First-principles data

PBEsol run on hexagonal MnCo3 [P6_3/mmc], biaxial ε∥ = -1%, (0001) plane finished: D(E) averaged from about 0.2 eV below to about 0.2 eV above EF = 1.552 states/eV per atom, maximum spin magnetic moment on a single atom = 0.501 μB, strain-induced change in total energy = 3.593 meV atom⁻¹, mean in-plane stress σ∥ (positive = tensile) = -6.396 GPa [experiment: unstrained Co0.75Mn0.25 (alloy, Fm-3m): ordered moment = 0.6 μB (for Co, average moment)]
rVV10 run on monoclinic Sb2PTe3 [Cm], -1% strain applied along the [001] axis finished: strain-induced change in total energy = 0.363 meV atom⁻¹, σ (uniaxial, tension positive) = -0.364 GPa
r2SCAN run on hexagonal Sr2PtCu [P6_3/mmc], biaxial ε∥ = -1.5%, (0001) plane finished: lattice parameter a = 4.298 Å, c-axis length = 15.73 Å, theoretical density = 5.727 g/cc, average nearest-neighbor distance = 2.825 Å, shortest Pt nearest-neighbour distance = 2.481 Å, d_max from Pt to its first coordination shell = 2.481 Å
PBEsol run on monoclinic NiPtAg4Cu10 [Pm], +1.5% strain applied along the [001] axis finished: D(E) averaged from about 0.4 eV below to about 0.4 eV above EF = 0.401 states/eV per atom, strain-induced change in total energy = 1.617 meV atom⁻¹, σ (uniaxial, tension positive) = 2.793 GPa
BEEF-vdW run on Mg2SnHg2S5 [R3m] finished: average volume per atom = 21.3 Å3/atom
WC run on monoclinic Pd3Pt3Ge8 [P2/m] finished: calculated band gap = 0.00 eV
r2SCAN+D4 run on rhombohedral InGaZnO4 [R3m], biaxial ε∥ = -3%, (11-20) plane (remark: doubtful) finished: directionally averaged hole effective mass (harmonic mean) = 1.338 m_0
optB88-vdW run on hexagonal Hf4C2GeZn [P-6m2] finished: average volume per atom = 16.3 Å3/atom
mBJ run on rhombohedral Li7BiO6 [R3], cell parameters taken from Li7NbO6 (remark: doubtful) finished: directionally averaged hole effective mass (harmonic mean) = 3.140 m_0
r2SCAN run on 4H-SiC, +3% shear, axes [1-100] and [11-20] finished: effective mass of electrons = 0.34 m_0 [experiment: unstrained SiC (4H, P63mc): electron mass = 0.36 m_e (conductivity)]
PBEsol run on orthorhombic CsUAuSe3 [Cmcm] finished: ΔHf = -0.95 eV/atom
HSE12 run on orthorhombic WRh2Co [Ama2] finished: magnetic moment per atom = 0.44 μ_B/atom
HSE06 run on hexagonal NbIr3 [P6_3/mmc] finished: calculated band gap = 0.00 eV
HSE06 run on monoclinic LiSc2OsO6 [P2_1/c], biaxial ε∥ = +1%, (001) plane finished: calculated band gap = 1.94 eV
r2SCAN run on monoclinic Ga8Si3GeO4 [C2], biaxial ε∥ = -1.5%, (100) plane finished: d_max from Ga to its first coordination shell = 2.069 Å, strain perpendicular to the (100) plane = 1.149 %
SevenNet-0 (machine-learned potential) run on cubic MoNi7 [Fm-3m] finished: lowest optical phonon frequency at Γ (imaginary shown as negative) = 109.7 cm^-1
r2SCAN+D3(BJ) run on trigonal WMoSSe2Te [P3m1], biaxial ε∥ = -2%, (0001) plane finished: strain-induced change in total energy = 12.83 meV atom⁻¹, mean in-plane stress σ∥ (positive = tensile) = -4.970 GPa
PBEsol run on monoclinic In2Ga2GeO8 [C2/m] finished: average volume per atom = 12.5 Å3/atom
PET-OMat-S (machine-learned potential) run on trigonal Ba2CN2H2 [P-3m1] finished: ΔHf = -0.72 eV/atom
r2SCAN run on orthorhombic TiVB2 [Pmc2_1], at 10 gigapascals finished: d_max from B to its first coordination shell = 1.770 Å, volume change = -3.732 %
LDA run on Cs2TiF2Br4 [C2/m] finished: ΔHf = -2.38 eV/atom
r2SCAN run on monoclinic WMo3 [P2/m] finished: lattice parameter a = 2.741 Å, lattice parameter b = 4.461 Å, c-axis length = 5.237 Å, theoretical density = 12.42 g/cc, average nearest-neighbor distance = 2.731 Å, interaxial angle β in the conventional cell = 100.1 degrees
PBEsol run on ScRh2CuB [P4/mmm] finished: D(E) averaged from about 0.2 eV below to about 0.2 eV above EF = 0.330 states/eV per atom
PET-OMat-S (machine-learned potential) run on orthorhombic Nb16CuPt [Cmmm], +2.4% biaxial strain in (010), no Poisson relaxation finished: strain-induced change in total energy = 21.81 meV atom⁻¹, mean in-plane stress σ∥ (positive = tensile) = 7.783 GPa